First-principles data

Calculations on Hf4Al2CB (P-3m1, #164) with PBEsol yield a cell volume per atom of 16.9 Å³ per atom. With LDA, we obtain for Sn4PbS2Se3 (Imm2, #44) (at 2 GPa) a cell volume per atom of 24.1 Å³ per atom. Calculations on Sr2Mg3O5 (Immm, #71) (-0.8% uniaxial strain along [001]) with rVV10 yield a cell volume per atom of 13.2 Å³ per atom. With HSE06+D3(BJ), we obtain for Bi4Te4SeS (P2/m) a cell volume per atom of 30.1 Å³ per atom. With PET-OMat-S (machine-learned potential), we obtain for BeHg3Te2S2 (Cmm2, #35) a cell volume per atom of 28.0 Å³ per atom. With LDA, we obtain for rhombohedral indium monoselenide (-0.8% uniaxial strain along [11-20]) a cell volume per atom of 28.1 Å³ per atom. Calculations on ZnGeO3 (Amm2) (+1% uniaxial strain along [010]) with r²SCAN yield a cell volume per atom of 14.3 Å³ per atom. With LDA, we obtain for ordered CdTe0.5Se0.5 (P-4m2, #115) a cell volume per atom of 30.1 Å³ per atom. With BEEF-vdW, we obtain for BaNiPF (P4/nmm, #129) a cell volume per atom of 19.3 Å³ per atom. With r2SCAN+rVV10, we obtain for Ti3ReNi2 (P4/mmm, #123) (+3% uniaxial strain along [100]) a cell volume per atom of 14.0 Å³ per atom. Calculations on KHf2N3 (P-3m1) with PBEsol yield a cell volume per atom of 13.7 Å³ per atom. With PBEsol, we obtain for CaPdAg4 (F-43m, #216) (-1% biaxial strain in the (111) plane) a cell volume per atom of 18.4 Å³ per atom. Calculations on Mg4SnSe2Te3 (R3m) (-1% biaxial strain in the (0001) plane) with PBEsol yield a cell volume per atom of 24.4 Å³ per atom. With PET-OMAD-S (machine-learned potential), we obtain for Sc5InN6 (Pmmm) a cell volume per atom of 11.4 Å³ per atom. Calculations on Ta2TiFe3Co3Si3 (Imm2) with PET-OMat-S (machine-learned potential) yield a cell volume per atom of 12.3 Å³ per atom. With r²SCAN, we obtain for AuCu2 (C2/m, #12) a cell volume per atom of 13.5 Å³ per atom. Calculations on Pd3NaAg2O6 (P2/m, #10) with r²SCAN yield a cell volume per atom of 13.4 Å³ per atom. Calculations on Cs2CaCdBr6 (Fm-3m, #225) with mBEEF yield a cell volume per atom of 37.0 Å³ per atom. Calculations on BN (P-6m2) with r2SCAN+rVV10 yield a cell volume per atom of 8.8 Å³ per atom. In experiments on BN (F-43m), the volume is 5.91 Å³/atom (diffraction). With PBEsol, we obtain for ordered Si2.5Ge0.5C2 (I-4, #82) a cell volume per atom of 12.0 Å³ per atom. Calculations on PbSn2HgTe4 (P2/m) with LDA yield a cell volume per atom of 29.9 Å³ per atom. With PBEsol, we obtain for MgNiPdAl (I4/mmm) a cell volume per atom of 13.9 Å³ per atom. Calculations on cubic perovskite strontium ferrate(IV) (Pm-3m, #221) (+4.5% uniaxial strain along [001]) with LDA+U yield a cell volume per atom of 11.1 Å³ per atom. With BEEF-vdW, we obtain for iron monoboride (FeB) (Cmcm, #63) a cell volume per atom of 8.1 Å³ per atom. As measured, FeB (Pnma) has a volume of 8.23 Å³/atom (300 K, diffraction).